First-principles data

tetragonal MnCo2Ga3(110) surface in P4/mmm, 3.9 Å film | HSE06 (remark: doubtful) | work function 4.19 eV
orthorhombic Hg5Zn2Te7 in F222, In_Hg defect (site 1 of 3), 1 in 10 | HSE06 (remark: doubtful: it includes the strain energy of another functional's geometry) | substitution energy 0.36 eV
tetragonal CuAuO2 in I4_122, Cd_Au defect, 1 in 8 | HSE06 (remark: doubtful: a missing or small moment may come from starting with too little spin, or none) | substitution energy -2.06 eV
ScVO4 in C2/c, Ru substituting for V, 1 in 4 | vdW-DF | calculated widest gap near the Fermi level 0.860 eV | calculated gap between filled and empty levels 0.189 eV; vs experiment: undoped ScVO4 (I41/amd): optical gap 3.49 eV (77 K, lowest band of the luminescence excitation spectrum)
monoclinic Mn7VB8 in Cc, far pair | r2SCAN+rVV10 (remark: doubtful: it includes the strain energy of another functional's geometry) | interaction energy of the pair (negative for attraction) -0.041 eV
monoclinic Sn3ZnO4 in Pm | MACE-MPA-0 (machine-learned potential) (remark: doubtful: it includes the strain energy of another functional's geometry) | formation energy -1.33 eV/atom
cubic NbRu2Fe in Fm-3m, v_Ru^{0} defect, 32-atom cell | SCAN+rVV10 | density of states within about 0.4 eV of the Fermi level 0.501 states/eV per atom | spin polarisation near the Fermi level -23.78 % | net spin moment of the cell 36.4 μB | largest spin moment on one atom 3.464 μB
TaPd9InGa in I4/mmm | r2SCAN | density of states within about 0.4 eV of the Fermi level 0.394 states/eV per atom | energy of mixing from TaPd9Ga2 and TaPd9In2 in the I4/mmm structure 2.522 meV/atom
tetragonal Zr2Al3 in P4/m | PBEsol | density of states within about 0.2 eV of the Fermi level 0.517 states/eV per atom
orthorhombic Ca2CuO3 in Immm, Zr_Ca defect, 1 in 10 | HSE06 | density of states within about 0.4 eV of the Fermi level 0.136 states/eV per atom
Zr2Ti3Ni2 in C2/m, Ag substituting for Ni, 1 in 8 | r2SCAN | lattice constant a 10.25 Å | lattice constant b 4.014 Å | lattice constant c 6.664 Å | mean distance from the doped site to its 10 nearest neighbours 2.811 Å | change in volume per atom 1.560 %
BeCd3Zn2Te6 in P1, Mn substituting for Zn (site 1 of 2), 1 in 4 | r2SCAN | net spin moment of the cell 5 μB | largest spin moment on one atom 4.500 μB
monoclinic SrYAgSe3 in P2_1/m | PBEsol | hole mass (harmonic mean over directions) 0.533 m_e | shear modulus (Hill average) 25.84 GPa | Young's modulus (Hill average) 65.81 GPa | Poisson's ratio (Hill average) 0.273 | longitudinal speed of sound in a polycrystal 3.811 km/s
tetragonal Ag2CuTiS4 in I-42m, v_Ag^{0} defect, 40-atom cell | r2SCAN (remark: doubtful: the average over energy may be far from the value at the Fermi level itself, and can even change the other way) | density of states within about 0.4 eV of the Fermi level 0.592 states/eV per atom
hexagonal BaMgCu2 in P6_3/mmc | PET-MAD-S 1.6 (machine-learned potential) | volume 25.0 Å³/atom
cubic Cr(001) surface in Pm-3n, 8.4 Å film | MACE-MPA-0 (machine-learned potential) | surface energy 3.07 J/m2; vs experiment: Cr (bcc, Im-3m): mean surface energy 2.2 J/m²
tetragonal NaSe2 in I-42d, Te_Se defect (4-fold site), 1 in 32 | PBEsol | substitution energy 0.29 eV
orthorhombic Sc4IrAl3 in Pmmm, v_Al^{0} defect (next to 6 Al and 8 Sc), 32-atom cell, from the pure elements | HSE06 (remark: doubtful: it includes the strain energy of another functional's geometry) | formation energy 1.80 eV
Heusler ScCu2Ga(110) surface in Fm-3m, 6.5 Å film | WC | work function 3.70 eV
monoclinic Ga6Te3SeS2 in Cm, Sn_Ga defect (site 4 of 6), 1 in 18 | rVV10 (remark: doubtful) | substitution energy 1.00 eV
AgHS in Aem2, sheet, 1 layer | r2SCAN+D3(BJ) | electron affinity 3.32 eV
trigonal MgAuP in P3m1 | r2SCAN (remark: doubtful: it includes the strain energy of another functional's geometry) | formation energy -0.44 eV/atom
BiInTe3 in P21/m, sheet, 1 layer | HISS | calculated band gap 1.26 eV
tetragonal Mg2NbPd3(101) surface in P4/mmm, 5.6 Å film | HSE06 | work function 3.74 eV
Sc2PtSn in P21/m | r2SCAN | lattice constant a 5.720 Å | lattice constant b 4.415 Å | lattice constant c 7.116 Å
monoclinic FeTa2S6 in Cm | rVV10 | formation energy -0.98 eV/atom
rhombohedral ScInSe2 in R3m, Br_Se defect (site 2 of 2), 1 in 14 | PET-MAD-S 1.6 (machine-learned potential) | substitution energy -0.29 eV
rhombohedral RbSbTe2 in R-3m, v_Te^{0} defect, 28-atom cell | r2SCAN | mean outward shift of the defect site's first shell of neighbours -0.097 Å | largest shift of a host atom 0.480 Å
orthorhombic Pt5NiGeSi2(010) surface in Amm2, 5.8 Å film | r2SCAN | density of states within about 0.2 eV of the Fermi level 0.506 states/eV per atom
MnRu2Sb in Fm-3m | PBEsol+DMFT | largest lasting moment of a d shell in the paramagnet 3.664 μB | largest instantaneous moment of a d shell 3.805 μB
tetragonal Sr2SnGe2 in P4/mbm, Ge_Sn^{0} defect, 30-atom cell | r2SCAN (remark: doubtful: the cell's symmetry or starting geometry may have kept it from a lower structure) | density of states within about 0.4 eV of the Fermi level 0.433 states/eV per atom
rhombohedral ordered Cs0.75Rb0.25ScS2 in R3m | HSE06 | calculated band gap 2.77 eV